Task: estimate the LDA result for tetragonal Sr₂MoCrO₆ (P4/mmm, No. 123) ((001)-plane biaxial strain: +2%) (remark: not the ground state).
Answer: lattice strain Δd/d_0 of the (001) planes -1.245 %

Task: estimate the LAK result for orthorhombic Ni₃GeSi (Cmcm, No. 63) (remark: doubtful: it includes the strain energy of another functional's geometry).
Answer: formation energy -0.18 eV per atom

Q: What does GGA-PBEsol give for trigonal TiSi₄C₅ (P3m1, No. 156)?
A: The hole eff. mass (directional harmonic avg.) is 0.748 m_e.

Task: estimate the SevenNet-l3i5 (machine-learned potential) result for TiWO4 (Pc).
Answer: bulk modulus K 150 GPa

Task: estimate the HSE06@PBE result for monoclinic GeSiN₂O (Cc, No. 9).
Answer: computed band gap 5.42 eV

Task: estimate the LDA (VWN) result for ZnCdPbO3 (P4mm) (at 6 GPa).
Answer: N(E) within ~0.4 eV of E_F 0.078 states/eV per atom

Task: estimate the GGA-PBE result for monoclinic CoNiAl (Cm, No. 8) ((001)-plane biaxial strain: -2%).
Answer: distance from Co to its farthest first-shell neighbor 3.186 Å and lattice strain Δd/d_0 of the (001) planes 2.315 %

Q: What does PBE0 give for In5GaN4As2 (P31m)?
A: The computed band gap is 0.57 eV.

Q: What does r²SCAN give for hexagonal lithium scandate (P6₃/mmc, No. 194)?
A: The lowest zone-center optical phonon frequency (negative if imaginary) is -130.9 1/cm.

Task: estimate the optB88-vdW result for a sheet of PdTe2 (remark: doubtful).
Answer: hole eff. mass (directional harmonic avg.) 0.433 m_e

Q: What does PBE+D3(BJ) give for monoclinic BiSbTe₃ (Cm, No. 8)?
A: The atomic volume is 32.6 Å³ per atom.

Task: estimate the HSE result for orthorhombic SnGeTi₂O₈ (Pmmm, No. 47) (uniaxial [001] strain of +1.6%).
Answer: computed direct band gap 3.041 eV

Q: What does LDA give for a sheet of ZrSSe?
A: The lowest zone-center optical phonon frequency (negative if imaginary) is 120.5 1/cm.

Q: What does GGA-PBE give for SrNiCd (Pnma)?
A: The cell length a is 7.545 Å, the lattice parameter b is 4.373 Å and the c-axis lattice parameter is 8.535 Å.

Task: estimate the EAM (force field) result for tetragonal CoNiCuAl (P4mm, No. 99) (remark: doubtful: it relaxed to a cell whose proportions differ from the given one's by over 8%).
Answer: isotropic shear modulus μ (Hill approximation) 35.07 GPa, polycrystalline Young's modulus (Hill) 94.26 GPa, elastic constant C11 116.8 GPa, elastic constant C12 94.71 GPa, elastic constant C13 94.50 GPa and elastic constant C33 106.2 GPa

Task: estimate the LDA result for hexagonal Zr₁₂MnCoTe₄ (P6̄2m, No. 189) ((0001)-plane biaxial strain: +2%).
Answer: N(E) within ~0.4 eV of E_F 0.785 states/eV per atom, total energy per atom referenced to zero strain 11.36 meV atom⁻¹ and average of the two in-plane principal stresses (tension taken as positive) 4.534 GPa

Q: What does HSE give for HgZnS2 (P3m1)?
A: The computed band gap is 1.37 eV.

Task: estimate the HSE06@PBE result for K2Hg3Ge2S8 (C2) (+1.5% uniaxial strain along [100]).
Answer: computed band gap 2.36 eV
In experiments on unstrained K2Hg3Ge2S8 (C2), the band gap is 2.7 eV.

Task: estimate the GGA-PBEsol result for cubic MgRu₂ (Fd3̄m, No. 227).
Answer: N(E) within ~0.2 eV of E_F 1.339 states/eV per atom, spin polarization around the Fermi energy 3.66 %, isotropic shear modulus μ (Hill approximation) 32.94 GPa, polycrystalline Young's modulus (Hill) 93.19 GPa, elastic constant C11 196.5 GPa and elastic constant C12 173.8 GPa

Task: estimate the GGA-PBEsol result for tolbachite (CuCl2) (C2/m) (+3% shear strain between [100] and [010]).
Answer: largest local magnetic moment (spin contribution) 0.479 μ_B
As measured, CuCl2 (C2/m) has an ordered moment of 0.5 μB (for Cu, at 2 K, by neutron diffraction, on a powder).

Task: estimate the GGA-PBEsol result for tetragonal CeMo₂CSi₂ (P4/mmm, No. 123) ((110)-plane biaxial strain: +1.5%) (remark: doubtful).
Answer: N(E) within ~0.2 eV of E_F 0.810 states/eV per atom

Q: What does r²SCAN give for TaVO5 (P21/m)?
A: The hole eff. mass (directional harmonic avg.) is 2.421 m_e.

Task: estimate the GGA-PBEsol result for trigonal Al₂InGa₃Sb₆ (P31m, No. 157) ((0001)-plane biaxial strain: +2.4%).
Answer: lattice strain Δd/d_0 of the (0001) planes -1.109 %

Q: What does rVV10 give for hexagonal TiPBr (P6̄m2, No. 187) ((0001)-plane biaxial strain: +1.5%)?
A: The cell length a is 3.740 Å, the c-axis lattice parameter is 11.91 Å, the density ρ is 3.655 g/cc, the mean nearest-neighbour distance is 2.538 Å, the shortest center-to-vertex distance in the Br coordination polyhedron is 2.717 Å and the distance from Br to its farthest first-shell neighbor is 2.717 Å.